Simulation summary

[DFT (PBE)] Mn2AlB2 MAB phase(100) surface, slab thickness = 10.1 Å: average nearest-neighbour interatomic distance = 2.008 Å, separation of the film's two opposite outermost atomic planes = 8.839 Å, shortest nearest-neighbor distance = 1.745 Å
[DFT (PBE)] fcc Pt: a = 3.967 Å, calculated density = 20.75 g/cm^3, average nearest-neighbour interatomic distance = 2.805 Å, shortest nearest-neighbor distance = 2.805 Å; vs lab value: a = 3.92 Å (fcc), density = 21.4 g/cm³ (at STP)
[DFT (PBE)] α-Mg(0001) surface, slab thickness = 20.6 Å: workfunction = 3.73 eV; vs lab value: work function = 3.84 eV (hcp, (0001) face)
[DFT (PBEsol)] MoRu (space group P-6m2): a = 2.740 Å, c lattice constant = 4.403 Å, calculated density = 11.43 g/cm^3, average nearest-neighbour interatomic distance = 2.711 Å, shortest nearest-neighbor distance = 2.711 Å
[DFT (PBE)] ordered In0.5Al0.5As0.5Sb0.5 (space group P3m1), Ge(In) defect, 1 out of 9 (remark: doubtful: it includes the strain energy of another functional's geometry): substitution energy = 0.92 eV
[DFT (PBEsol)] Li2Sr (space group Fd-3m): a = 9.100 Å
[PET-OMat-S (machine-learned potential)] VNbO4 (space group Imm2): G_H = 22.55 GPa, Young's modulus E in the Hill approximation = 63.05 GPa
[DFT (PBEsol)] Pt2Ni(0001) surface (space group P-3m1), slab thickness = 12.9 Å: DOS near E_F (about ±0.2 eV) = 1.502 states/eV per atom, spin polarisation of the electronic states near the Fermi level = -60.04 %, largest single-site spin moment (m_max) = 0.959 Bohr magnetons
[DFT-LDA] TiZrPTe2 (space group R3m): wavenumber of the lowest-lying optical phonon at the Brillouin zone centre (negative if imaginary) = 77.48 cm⁻¹
[DFT (PBEsol)] Rb2Hg7 (space group P-3m1), Ba(Rb) defect, dopant: Ba, 25%: a = 6.840 Å, c lattice constant = 6.394 Å, ⟨d⟩ from the doped site to its 18 NNs = 3.824 Å, volume change per atom = -1.362 %
[DFT (PBEsol)] AuO2, thin film exposing the (001) face, around 7 angstroms thick, outermost gold swapped out for antimony: DOS near E_F (about ±0.2 eV) = 0.263 states/eV per atom
[HSE06@PBE] ordered SnS1.5Se0.5 (space group Ima2), neutral V(S) defect (site 2 of 2), 24 atoms/cell: calculated largest spacing between adjacent energy levels near the Fermi level = 1.016 eV, calculated energy gap between occupied and unoccupied states = 1.016 eV
[DFT (PBE)] NiPSeS2, ultrathin sheet (remark: not the ground state; doubtful: the cell and its end members may not have kept one structure): mixing energy relative to isostructural NiPS3 and NiPSe3 sheets = 4.746 meV atom⁻¹
[DFT (PBEsol)] GaAlO3(11-20) surface (space group R-3), slab thickness = 4.9 Å: surface formation energy = 1.74 J m⁻²
[DFT-LDA] BiSbS3 (space group C2/m) (remark: doubtful: it relaxed to a cell whose proportions differ from the given one's by over 8%): formation energy from the elements = -0.30 eV per atom
[DFT (PBEsol)] Tl3InGa2C3 (space group P-62m): mean atomic volume = 18.8 Å³/atom
[revPBE] RuNiGe2(110) surface (space group P4/mmm), slab thickness = 8.5 Å: DOS near E_F (about ±0.2 eV) = 0.653 states/eV per atom
[DFT (PBEsol)] CdTe, thin film exposing the (110) face, around 9 Å in thickness: ionisation energy = 5.33 eV
[vdW-DF-cx] W4Re3 (space group I4mm), Ta substituting for W (site 2 of 4), 5% Ta: DOS near E_F (about ±0.4 eV) = 0.716 states/eV per atom
[DFT (PBE)] Sn4S3O, sheet: calculated band gap = 1.54 eV
[DFT (PBE)] Nb4W8TaMo (space group Amm2): calculated density = 15.04 g/cm^3, average nearest-neighbour interatomic distance = 2.753 Å, a = 3.218 Å, cell parameter along the b axis = 4.544 Å, c lattice constant = 32.00 Å, average distance from Mo to its 14 nearest neighbors = 2.987 Å
[DFT-LDA] ordered SnS1.25Te0.25Se0.5 (space group Cm): DOS near E_F (about ±0.4 eV) = 0.180 states/eV per atom
[r2SCAN meta-GGA] La9Pd4Pt2 (space group P1): mean atomic volume = 28.1 Å³/atom
[DFT-LDA] VMn7N2 (space group P4/mmm) (remark: doubtful): magnetization M = 0.18 μB per atom